## cubic SrCl2
DFT (PBEsol) results
E_f: -2.6 eV per atom
lab value: formation enthalpy = -828.9 kJ/mol (cubic, 298 K)

## NaAlSi in P4/nmm, tetragonal
DFT (PBEsol) results
remark: doubtful
ab-plane electron-phonon resistivity at 300 K: 63.66 micro-ohm cm
phonon resistivity ρph parallel to c at T = 300 K: 1964 micro-ohm cm
electron-phonon interaction constant lambda: 0.312
electronic mean free path ℓ at 300 K: 7.171 nm
lab value: resistivity = 900 μΩ cm (anti-PbFCl type, tetragonal, single crystal, in the basal plane, 300 K, four-terminal resistivity), resistivity = 19700 μΩ cm (tetragonal anti-PbFCl type, along c, 300 K, electrical transport)

## AlBN2 in R3m, rhombohedral, -1% biaxial strain in the (11-20) plane
PBE0@PBE results
calculated band gap: 5.1 eV

## TiTa3Al2C2 in P3m1, trigonal, on the lattice of TiW3Al2C2
DFT (PBEsol) results
intrinsic resistivity at 300 K: 17 micro-ohm cm

## Hf2Li in I4/mmm
PET-OMat-S (machine-learned potential) results
mean atomic volume: 21 Å3/atom

## Ba in Im-3m
DFT-LDA results
N(E) within ~0.4 eV of EF: 1.343 states/eV per atom

## ScGaN2 in P3m1, trigonal, +1.5% biaxial strain in the (0001) plane
DFT (PBEsol) results
elastic constant C33: 153.5 GPa
elastic constant C44: 63.80 GPa
strain energy per atom: 3.827 meV per atom
mean in-plane stress σ∥ (positive = tensile): 3.142 GPa
Voigt-Reuss-Hill Poisson ratio ν_VRH: 0.327
polycrystalline longitudinal sound velocity: 6.905 km s⁻¹

## hexagonal MoP, -1.5% uniaxial strain along [1-100]
DFT (PBEsol) results
mean atomic volume: 14 Å3/atom
lab value: unstrained MoP (P-6m2): volume = 14.35 Å³/atom (diffraction)

## rock-salt KH, on the lattice of RbH
DFT (PBEsol) results
effective mass of electrons: 0.52 mₑ

## NaLi2P in Fm-3m, cubic
DFT-LDA results
mean atomic volume: 14 Å3/atom

## Cs3KCl4 in Pm-3m, cubic
DFT (PBE) results
calculated band gap: 4.7 eV

## V3Cr in Fm-3m, cubic
SCAN results
remark: doubtful
mixing energy relative to V and Cr in the Im-3m structure: -25.78 meV per atom

## AlB2-type ScB2
DFT-LDA results
Debye temperature from elastic constants: 1141 K
lab value: Debye temperature = 790 K (AlB2 type, calorimetric, corrected value from low-temperature heat capacity)

## sphalerite (ZnS)
DFT (PBEsol) results
mean atomic volume: 19 Å3/atom
lab value: volume = 19.78 Å³/atom (diffraction)

## AlBAs2 in R3m, rhombohedral, -1.5% biaxial strain in the (0001) plane
DFT (PBEsol) results
mean atomic volume: 18 Å3/atom

## RhSe2 in Pa-3, cubic, on the lattice of CoSe2
DFT (PBEsol) results
N(E) within ~0.4 eV of EF: 0.632 states/eV per atom

## ZnCu in P6_3/mmc, hexagonal
r2SCAN meta-GGA results
mean atomic volume: 13 Å3/atom
lab value: ZnCu (Pm-3m): volume = 12.77 Å³/atom (diffraction)

## GaAl3Sb2As2 in P-4m2, tetragonal
DFT (PBEsol) results
orientationally averaged effective hole mass (harmonic average): 0.152 mₑ
modulus of rigidity (Hill average): 33.89 GPa
VRH-averaged elastic modulus E: 85.92 GPa
elastic constant C11: 114.5 GPa
elastic constant C12: 26.10 GPa

## Lu in P6_3/mmc, hexagonal
r2SCAN meta-GGA results
mean atomic volume: 29 Å3/atom
lab value: volume = 29.50 Å³/atom (diffraction)

## bcc Mo
PET-OMAD-S (machine-learned potential) results
mean atomic volume: 15 Å3/atom
lab value: volume = 15.57 Å³/atom (diffraction)

## K2SrC2O6 in R-3m, rhombohedral
DFT (PBEsol) results
static relative permittivity: 7

## Al4PN3 in R3m, rhombohedral
PET-OMat-S (machine-learned potential) results
compression modulus: 140 GPa

## SrGaSnH in P3m1, trigonal
PET-OMAD-S (machine-learned potential) results
remark: without LO-TO splitting
highest optical phonon frequency at Γ: 1172 1/cm

## rock-salt ScSe
DFT (PBEsol) results
N(E) within ~0.4 eV of EF: 0.574 states/eV per atom
maximum zone-centre phonon frequency ω_max of the modelled cell: 248.1 1/cm

## B2PN in P-4m2, tetragonal
DFT (PBE) results
calculated band gap: 0.5 eV

## Al4SbAs3 in P-43m, cubic
revPBE+D3(BJ) results
remark: doubtful: it includes the strain energy of another functional's geometry
mixing energy relative to AlAs and AlSb in the F-43m structure: 26.13 meV per atom

## T2-MgAl2C2 in P-3m1, trigonal
HSE03 results
calculated band gap: 2.3 eV

## HgZnSeTe in R3m, rhombohedral
DFT (PBEsol) results
E_f: -0.3 eV per atom

## ceria (CeO2) in Fm-3m, -1.5% biaxial strain in the (001) plane
WC results
remark: doubtful
orientationally averaged effective hole mass (harmonic average): 1.365 mₑ

## rhombohedral Al4C3
revPBE results
mean atomic volume: 12 Å3/atom
lab value: volume = 11.42 Å³/atom (diffraction)

## AgBiTe2 in R-3m, rhombohedral
revTPSS results
N(E) within ~0.2 eV of EF: 0.148 states/eV per atom

## B2AsSb in P-4m2
PET-MAD-S 1.6 (machine-learned potential) results
lowest q = 0 optical phonon frequency ν_opt (minus sign if imaginary): 158.5 1/cm